DFT results

We ran mTASK on Pb5Si4C3 (Pm) (under an applied pressure of 2 GPa) and found that its calculated electronic band gap is 0.0 eV.
When wolframite-type InVO4 (P2/c) is calculated with AM05, the calculated electronic band gap is 1.7 eV.
When Sr4Cd5La (P4/mmm) is calculated with r2SCAN+rVV10, the calculated electronic band gap is 0.0 eV.
When Kr (Fm-3m) (under an applied pressure of 8 GPa) is calculated with r2SCAN+D4, the calculated electronic band gap is 8.7 eV. Measurements on Kr (solid) at ambient pressure find a band gap of 11.6 eV (direct).
We ran DFT (PBEsol) on V4W (R-3m) (under an applied pressure of 4.5 GPa) and found that its calculated electronic band gap is 0.0 eV.
When MgPt4PdSb (P4/mmm) (-0.75% biaxial strain in the (001) plane) is calculated with hybrid DFT (HSE06), the calculated electronic band gap is 0.0 eV.
We ran hybrid DFT (HSE06) on Rh2Pt4In7Sn (Pm) (+1.6% uniaxial strain along [100]) and found that its calculated electronic band gap is 0.0 eV.
We ran r2SCAN+D3(BJ) on In2S2Te (R3m) (-2.25% strain along [0001], no Poisson relaxation) and found that its calculated electronic band gap is 0.0 eV.
When HfPtS4 (P-1) (cell parameters taken from HfPtSe4) is calculated with rev-vdW-DF2 (remark: doubtful: a control may not isolate what it is meant to, or may not be quite as described), the calculated electronic band gap is 1.0 eV.
When Au4Ag3CdIn (P1) is calculated with HSEsol, the calculated electronic band gap is 0.0 eV.
When C4H3BrN2 (P2_1/c) (under an applied pressure of 2 GPa) is calculated with HSE06+D3(BJ), the calculated electronic band gap is 4.4 eV.
When GdGa2 (P6/mmm) is calculated with r2SCAN-L, the calculated electronic band gap is 0.0 eV.
When Fe2NiB3 (R32) is calculated with DFT (r2SCAN), the calculated electronic band gap is 0.0 eV.
When cubic NaTaO3 is calculated with HSE06@PBE, the calculated electronic band gap is 4.1 eV. When NaTaO3 (perovskite, Pnma) is measured, the band gap is 4.0 eV (powder, solid-state synthesis at 850 °C).
When CePdAs2 (P4/nmm) is calculated with hybrid DFT (HSE06), the calculated electronic band gap is 0.0 eV.
When Ga4Al2PSb5 (P3m1) (uniaxial [1-100] strain of +1.5%) is calculated with DFT (r2SCAN) (remark: doubtful: the gap is so narrow that the bands may be crossed or inverted), the calculated electronic band gap is 0.1 eV.
When TaNi6Cd (P4/mmm) (-3% biaxial strain parallel to (001), zero out-of-plane strain) is calculated with DFT (r2SCAN), the calculated electronic band gap is 0.0 eV.
We ran DFT (PBEsol) on Ca4Ti3O10 (I4/mmm) and found that its calculated electronic band gap is 1.8 eV.
When Pb3Sn2SSe4 (R3m) (-4.5% biaxial strain parallel to (0001), zero out-of-plane strain) is calculated with DFT (PBEsol), the calculated electronic band gap is 0.0 eV.
We ran hybrid DFT (HSE06) on ZnTe (P6_422) (under an applied pressure of 4 GPa) and found that its calculated electronic band gap is 1.5 eV. As measured, ZnTe (F-43m) at ambient pressure has a band gap of 2.39 eV (2 K).
When UFe5Si3 (P4/mmm) is calculated with rev-vdW-DF2 (remark: doubtful), the calculated electronic band gap is 0.0 eV.
When CoPtCu5 (R3m) is calculated with PBEsol+DMFT, the calculated electronic band gap is 0.0 eV.
We ran hybrid DFT (HSE06) on Al5N3PAs (Imm2) (-1% biaxial strain in the (010) plane) and found that its calculated electronic band gap is 0.5 eV.
We ran hybrid DFT (HSE06) on Ni3AgSn2Sb (Cm) and found that its calculated electronic band gap is 0.0 eV.